{"formula": "hexagonal AgGdGe", "sg": "P-62m, no. 189", "xc": "r2SCAN meta-GGA", "atomic volume [Å^3/atom]": 21.1, "lab value": "volume = 20.92 Å³/atom (diffraction)"}
{"formula": "monoclinic Sr3TeO6", "sg": "P21/c, no. 14", "xc": "r2SCAN meta-GGA", "calculated minimum direct energy gap [eV]": 4.24}
{"formula": "monoclinic AuB26N27", "sg": "Cm, no. 8", "xc": "r²SCAN+rVV10", "highest magnetic moment on any atom [μ_B]": 0.29, "saturation magnetization [T]": 0.00, "E(lowest non-FM order) − E(FM) [meV per magnetic atom]": -57}
{"formula": "tetragonal Au3RhZr2", "sg": "P4/mmm, no. 123", "case": "(102) face", "xc": "r2SCAN meta-GGA", "remark": "perhaps lowered by a distortion", "surface energy γ [J/m^2]": 1.36}
{"formula": "Zr3Nb2Ge3", "sg": "P63/mcm", "case": "(0001) surface", "xc": "r2SCAN meta-GGA", "electron work function [eV]": 3.50}
{"formula": "tetragonal CoFe8", "sg": "I4/mmm, no. 139", "case": "(110) face", "xc": "r2SCAN meta-GGA", "r²SCAN adsorption energy E_ads of molecularly adsorbed H2O [eV]": -0.51}
{"formula": "CaZn2Sb2", "sg": "P-3m1", "xc": "derived from HSE06, and from the study of doping limits (r²SCAN, against HSE06's band edges)", "width of the Fermi-level window between the doping limits [eV]": 1.24}
{"formula": "cubic Cu2Zr4N", "sg": "Fd-3m, no. 227", "xc": "r2SCAN meta-GGA", "volumetric mass density [g/cm³]": 7.24, "ΔE vs. competing phases [meV atom⁻¹]": -1, "cohesive energy E_c [eV/atom]": 5.76, "density of states at the Fermi energy [per eV per atom]": 0.70}